DFT results

thortveitite-type In2Si2O7, +0.8% strain applied along the [001] axis; HSE06; volume 12.0 Å³ per atom [lab value: unstrained In2Si2O7 (C2/m): volume = 11.89 Å³/atom (300 K, diffraction)]
FeN (I4/mmm); r2SCAN; calculated band gap 0.00 eV